{"formula": "copper mercury aluminum sulfide (CuHg2AlS4)", "sg": "No. 82", "xc": "r²SCAN", "volume [Å³/atom]": 21.8}
{"formula": "Pd6Cu3AgSb2", "sg": "Cm", "xc": "PBEsol", "volume [Å³/atom]": 14.9}
{"formula": "Ni3CoPt2", "sg": "Pm", "xc": "r²SCAN", "volume [Å³/atom]": 12.4}
{"formula": "ordered ZnS0.4Se0.2Te0.4", "sg": "No. 8", "xc": "PET-MAD-S 1.6 (machine-learned potential)", "volume [Å³/atom]": 23.5}
{"formula": "Pd6CuAl2 intermetallic", "sg": "No. 69", "xc": "r²SCAN+D3(BJ)-ATM", "volume [Å³/atom]": 14.0}
{"formula": "ordered Al1.5InGa0.5NAs2", "sg": "No. 8", "xc": "r²SCAN", "volume [Å³/atom]": 19.9}
{"formula": "bismuth indium oxide (BiInO3)", "sg": "No. 161", "xc": "r²SCAN", "volume [Å³/atom]": 14.5, "lab value": "BiInO3 (Pna21): volume = 13.99 Å³/atom (diffraction)"}
{"formula": "lanthanum palladium antimonide (LaPd6Sb)", "sg": "No. 123", "xc": "PBEsol", "volume [Å³/atom]": 16.9}